Computed values

PET-OMat-S+D3(BJ) (machine-learned potential) gives tetragonal Rb5PH2 (space group P4/mmm, tetragonal) a volume of 37.2 Å^3/atom.
PBEsol+D3(BJ) predicts that wurtzite AlN (space group P63mc) (remark: doubtful: it includes the strain energy of another functional's geometry) has a heat of formation of -1.50 eV/atom. In the lab, it shows a formation enthalpy of -318 kJ/mol (298 K, Kubaschewski thermochemical tables).
HSE06@PBE predicts that orthorhombic tin zinc oxide (Sn7ZnO8) (space group Pmm2, orthorhombic) (-1.5% biaxial strain in the (001) plane, other dimensions held) has a computed Eg of 0.99 eV.
PBE predicts that trigonal lead zinc selenide (PbZnSe2) (space group P3m1, trigonal) (at 4 GPa) has a cell parameter a of 4.003 Å, a cell parameter along the c axis of 8.051 Å, a D_calc of 6.398 g/cm³, a mean NN distance of 2.541 Å, a shortest Zn nearest-neighbour distance of 2.421 Å and a maximum first-shell bond length around zinc of 2.510 Å.
PBEsol predicts that orthorhombic LiInOTe (space group Pmm2, orthorhombic) has a volume of 21.3 Å^3/atom.
PBEsol predicts that monoclinic ordered Ta0.25Nb0.75N (space group C2, monoclinic) (remark: doubtful) has a direction-averaged hole mass mh (harmonic mean) of 0.816 m0.
PBE predicts that orthorhombic intermetallic Y11Co4In9 (space group Cmmm, orthorhombic) has a volume of 23.7 Å^3/atom.
PBE predicts that orthorhombic copper zinc tin selenide (Cu2ZnSnSe4) (space group Pmm2, orthorhombic) has a volume of 24.1 Å^3/atom. As measured, Cu2ZnSnSe4 (I-42m) has a volume of 22.93 Å³/atom (diffraction).
LDA gives Ni (space group Fm-3m) an elastic stiffness constant C12 of 217.8 GPa, an elastic stiffness constant C44 of 167.9 GPa, a largest on-site spin moment of 0.577 μ_B, a VRH Poisson's ratio of 0.304, a polycrystalline longitudinal sound velocity of 6.609 km s⁻¹ and a polycrystalline shear wave velocity of 3.507 km s⁻¹. As measured, it has a C12 of 147.3 GPa (single crystal, 293 K, adiabatic), a C44 of 118.5 GPa (single crystal, magnetically saturated), an ordered moment of 0.6 μB (fcc, for Ni, 0 K, neutron diffraction), a Poisson's ratio of 0.31 (polycrystal, 295 K), a longitudinal speed of sound of 6040 m/s (298 K) and a transverse speed of sound of 3.016 km/s (298 K, quasi-isotropic).
PET-MAD-S 1.6 (machine-learned potential) predicts that hexagonal beryllium lanthanum antimonide (Be3La2Sb4) (space group P-6m2, hexagonal) has a volume of 29.7 Å^3/atom.
GW (G0W0 from PBEsol) gives 3R-MoSe2 (space group R3m, rhombohedral) a computed Eg of 1.02 eV. In the lab, MoSe2 (3-layer polytype, R3m) shows an optical gap of 1.51 eV (nanostructure, 2 layers, photoluminescence).
PET-OMat-S+D3(BJ) (machine-learned potential) predicts that BiSb3Te6 (space group R3m) (-3.6% uniaxial strain along [1-100]) has a volume of 32.0 Å^3/atom.
PBEsol predicts that Sc2In3GaN6 (space group Cm) (-1.2% biaxial strain in the (001) plane) has a maximum first-shell bond length around nitrogen of 2.402 Å and a strain along the (001) plane normal of 0.999 %.
PBE gives monoclinic tin silicide (SnSi2) (space group C2/m, monoclinic) a volume of 25.0 Å^3/atom.
PBEsol predicts that trigonal InGaNSb (space group P3m1, trigonal) has a lowest zone-centre optic mode frequency (negative when imaginary) of 51.85 1/cm.
PET-OMat-S (machine-learned potential) gives Pt3Hg3Mg2 (space group Pm) a heat of formation of -0.29 eV/atom.